DFT results

AlFe2Co3 in P-3m1 was studied in MACE-MPA-0 (machine-learned potential), where its average volume per atom equals 11.7 Å^3/atom.
Li2AuNiO4 in I-4m2 was studied in MACE-MPA-0 (machine-learned potential), where its average volume per atom equals 9.9 Å^3/atom.
Within PET-MAD-S 1.6 (machine-learned potential), Zn6SeS2Te3 in P31m is found to have an average volume per atom of 24.5 Å^3/atom.
Within MACE-MPA-0+D3(BJ) (machine-learned potential), gallium monosulfide in P63mc is found to have an average volume per atom of 22.1 Å^3/atom. In experiments on GaS (P63/mmc), the volume is 21.57 Å³/atom (diffraction).
Within r2SCAN, FeNiB2 in Pmn21 is found to have an average volume per atom of 7.7 Å^3/atom.
Si4Ge3C in P3m1 was studied in PBE, where its average volume per atom equals 18.9 Å^3/atom.
Within PBEsol, TiZrGeSi3 in C222 is found to have an average volume per atom of 15.5 Å^3/atom.
AgAu3 in Pm-3m was studied in PET-OMAD-S (machine-learned potential), where its average volume per atom equals 16.8 Å^3/atom.
Within PBEsol, KWO3 in Pm-3m is found to have an average volume per atom of 12.0 Å^3/atom.
Within PET-OMat-S (machine-learned potential), rhombohedral Bi in R-3m is found to have an average volume per atom of 36.7 Å^3/atom. As measured, Bi (R-3m) has a volume of 35.38 Å³/atom (diffraction).
ordered Mg0.5Zn0.5F2 in P-421m was studied in PET-MAD-S 1.6 (machine-learned potential), where its average volume per atom equals 11.2 Å^3/atom.
ordered ZnS0.5Se0.5 in Pmc21 was studied in PBE, where its average volume per atom equals 21.9 Å^3/atom.
tin monocarbide in P63mc was studied in SevenNet-0 (machine-learned potential), where its average volume per atom equals 16.4 Å^3/atom.
Within PBE, Sc3InN4 in C2/m is found to have an average volume per atom of 11.9 Å^3/atom.
Within PBE, low cristobalite (silicon(IV) oxide) is found to have an average volume per atom of 15.3 Å^3/atom. Measurements on it find a volume of 14.27 Å³/atom (diffraction).
Within PET-MAD-S 1.6 (machine-learned potential), YScF6 in Fm-3m is found to have an average volume per atom of 18.4 Å^3/atom.
Within PBEsol, Nb2W in Fmmm is found to have an average volume per atom of 16.8 Å^3/atom.
Within LDA, ordered W0.5Mo0.5S2 in Cm is found to have an average volume per atom of 16.9 Å^3/atom.
Within PBE, Ge2N2O in Cmc21 is found to have an average volume per atom of 14.3 Å^3/atom. As measured, it has a volume of 13.68 Å³/atom (diffraction).
ordered Ti0.5Zr0.5O2 in I41/a was studied in rigid-ion Morse (force field), where its average volume per atom equals 11.0 Å^3/atom.
Within PBE+D3(BJ), NbWS4 in C2/m is found to have an average volume per atom of 18.0 Å^3/atom.
rock-salt ScN in Fm-3m was studied in PBEsol, where its average volume per atom equals 11.1 Å^3/atom. Experiment gives it a volume of 10.94 Å³/atom (diffraction).
Within PBE+D3(BJ), ordered Hf0.5Zr0.5S2 in C2/m is found to have an average volume per atom of 21.7 Å^3/atom.
Within PET-OMAD-S (machine-learned potential), TaNbV2O10 in P1 is found to have an average volume per atom of 12.9 Å^3/atom.